When NbZrSiGe in Pmmm, #47 is calculated with MACE-MPA-0 (machine-learned potential), the formation energy per atom is -0.4 eV per atom. We ran WC on In4AlP3Bi2 in I-4m2 (remark: doubtful: it includes the strain energy of another functional's geometry) and found that its formation energy per atom is 0.0 eV per atom. When ordered Tl₂S₀.₅Se₀.₅ in C2/m, #12 (-1.6% biaxial strain in the (010) plane) is calculated with r2SCAN+rVV10, the mean density of states in a window of roughly ±0.2 eV centred on E_F is 0.067 states/eV per atom. When lithium oxide (Li₂O) in Pnma, #62 (+1.5% uniaxial strain along [001], other dimensions held) is calculated with PBEsol+D3(BJ), the computed E_g is 5.5 eV. Experiment gives unstrained Li2O (Fm-3m) a band gap of 8.0 eV. When Nb₃P₂ in P4/mbm, #127 (on the lattice of Nb3B2) is calculated with WC, the computed E_g is 0.0 eV. We ran PBEsol on CaZnSiGeN4 in I-4 (+1% biaxial strain in the (001) plane) and found that its strain energy is 0.797 meV atom⁻¹ and its mean in-plane stress σ_∥ (positive = tensile) is 1.055 GPa. We ran r2SCAN on Ni₇PdPtRu₃ in Pmmm, #47 and found that its mean density of states in a window of roughly ±0.4 eV centred on E_F is 1.663 states/eV per atom. We ran revTPSS on strontium cobalt tungstate (Sr₂CoWO₆) in Fm-3m, #225 and found that its net spin moment is 0.3 μ_B/atom. When Ruddlesden–Popper Ti₂Sr₃O₇ (+1.5% biaxial strain in the (100) plane, other dimensions held) is calculated with HSE06, the computed E_g^dir is 3.701 eV, the strain energy is 5.762 meV atom⁻¹ and the mean in-plane stress σ_∥ (positive = tensile) is 5.065 GPa. We ran PBEsol on Al₃Fe₂RhHf₃ in P-62m, #189 and found that its volume per atom is 16 A^3/atom. When ZnNi3S4 in P-43m is calculated with PBEsol+SOC, the mean density of states in a window of roughly ±0.2 eV centred on E_F is 0.859 states/eV per atom. When TiAgGe2 in P4/nmm is calculated with HSE03 (remark: without LO-TO splitting), the top zone-centre optical mode is 241 cm⁻¹. When Cs2InH5 in P4/mmm is calculated with r2SCAN, the lowest Γ-point phonon frequency excluding acoustic modes (imaginary reported as negative) is 44.70 cm⁻¹. We ran HSEsol on In₂Cu₂Pd₃ in R-3m, #166 (-0.5% biaxial strain in the (0001) plane) and found that its mean density of states in a window of roughly ±0.2 eV centred on E_F is 0.276 states/eV per atom, its strain energy is 0.725 meV atom⁻¹ and its mean in-plane stress σ_∥ (positive = tensile) is -1.520 GPa. When ordered TiV₂Mo₀.₅W₀.₅Ge₂ in Cm, #8 is calculated with HSE06, the formation energy per atom is -0.2 eV per atom. We ran r2SCAN on wurtzite indium nitride (+2.25% biaxial strain in the (0001) plane) (remark: without LO-TO splitting) and found that its top zone-centre optical mode is 552 cm⁻¹. Experiment gives InN (F-43m) a highest zone-centre phonon of 457 cm⁻¹ (film, Raman scattering). We ran mTASK on HgCs₂Te₂ in C2/m, #12 and found that its hole eff. mass (directional harmonic avg.) is 0.793 m0. We ran GLLB-SC on C₈H₁₂ in C2/c, #15 (at 6 GPa) and found that its hole eff. mass (directional harmonic avg.) is 4.994 m0. We ran vdW-DF2 on ordered MgSn₀.₅Si₀.₅N₂ in I-4, #82 (-4.5% biaxial strain in the (001) plane) and found that its strain energy is 31.74 meV atom⁻¹ and its mean in-plane stress σ_∥ (positive = tensile) is -9.245 GPa. We ran PBEsol on LaKAs in Imm2, #44 and found that its volume per atom is 30 A^3/atom. We ran MS1 on Kr in Fm-3m (at 2 GPa) (remark: doubtful) and found that its hole eff. mass (directional harmonic avg.) is 1.551 m0. We ran MACE-MPA-0 (machine-learned potential) on AuCa₄O₅ in I4/m, #87 and found that its lowest Γ-point phonon frequency excluding acoustic modes (imaginary reported as negative) is 93.11 cm⁻¹. When alpha-lithium antimonide (+3.6% biaxial strain in the (0001) plane, other dimensions held) is calculated with GW (G0W0 from PBEsol), the computed E_g^dir is 2.493 eV. When Li3Sb (Fm-3m) is measured, the smallest direct gap is 3.1 eV (film, optical). When ordered GaTe₀.₅Se₀.₅ in P-3m1, #164 (at 2 GPa) is calculated with HSE06+D3, the computed E_g is 1.0 eV. Experiment gives GaTe0.5Se0.5 (alloy, monoclinic, C2/m) a band gap of 1.8 eV (nanostructure, photoluminescence).